Simulation summary

ordered Cd₀.₅Hg₀.₅S₀.₈₇₅Se₀.₁₂₅ in Pm was studied in HSE06, where its theoretical minimum direct band gap equals 1.105 eV. tiemannite (HgSe) was studied in PET-OMAD-S (machine-learned potential), where its volume equals 28.8 Å³/atom. Experiment gives it a volume of 28.07 Å³/atom (diffraction). TaMo₂ReS₈ in Pmm2 (+2% biaxial strain in the (010) plane) was studied in LDA (remark: doubtful), where its m_e* equals 1.03 m_e. Within rev-vdW-DF2, 3R-MoSSe in R3m is found to have a m_e* of 0.64 m_e.